## Ca2CoF6 (P21/c)
r2SCAN+U results
remark: without LO-TO splitting
highest Γ-point phonon frequency: 462 cm^-1

## Ag1 Cr1 O4 (Cmcm, #63)
PBEsol+U results
remark: has imaginary modes; without LO-TO splitting
highest Γ-point phonon frequency: 892 cm^-1

## BCBF (Cm, #8)
r2SCAN results
remark: without LO-TO splitting
highest Γ-point phonon frequency: 1293 cm^-1

## Ag1 Se2 Tm1 (P2_12_12_1, #19)
r2SCAN results
remark: without LO-TO splitting
highest Γ-point phonon frequency: 206 cm^-1

## O6 Pt1 Sr2 Y1 (P2_1/c, #14)
r2SCAN results
remark: without LO-TO splitting
highest Γ-point phonon frequency: 741 cm^-1

## ZnCr2O4 (Fd-3m)
r2SCAN+U results
remark: without LO-TO splitting
highest Γ-point phonon frequency: 687 cm^-1
lab value: highest zone-centre phonon 688 cm⁻¹ (cubic spinel, single crystal, 300 K, Raman scattering)

## Ge1 P4 Sn1 Zn2 (I-4, #82)
r2SCAN results
remark: without LO-TO splitting
highest Γ-point phonon frequency: 375 cm^-1

## Cu2 Ge1 S2 Se2 Zn1 (Fmm2, #42)
r2SCAN results
remark: without LO-TO splitting
highest Γ-point phonon frequency: 337 cm^-1

## europium(III) chloride (P2_1/m, #11)
PBEsol+U results
remark: without LO-TO splitting
highest Γ-point phonon frequency: 262 cm^-1

## Ag2 S5 Sr2 Zr1 (C2/m, #12)
r2SCAN results
remark: without LO-TO splitting
highest Γ-point phonon frequency: 335 cm^-1

## Dy1 Ga1 (Cmcm, #63)
r2SCAN results
remark: without LO-TO splitting
highest Γ-point phonon frequency: 201 cm^-1

## silver(II) fluoride (Cmce, #64)
PBEsol+U results
remark: without LO-TO splitting
highest Γ-point phonon frequency: 436 cm^-1

## H1 O5 Rb5 Si1 (C2/m, #12)
r2SCAN results
remark: without LO-TO splitting
highest Γ-point phonon frequency: 3785 cm^-1

## B1 Cr1 O4 Pb1 (Pnma, #62)
r2SCAN+U results
remark: without LO-TO splitting
highest Γ-point phonon frequency: 1303 cm^-1

## Sr2Te3O8 (C2/c)
r2SCAN results
remark: without LO-TO splitting
highest Γ-point phonon frequency: 780 cm^-1

## Ag1 Cu1 F5 (Cmcm, #63)
r2SCAN+rVV10 results
remark: has imaginary modes; without LO-TO splitting
highest Γ-point phonon frequency: 543 cm^-1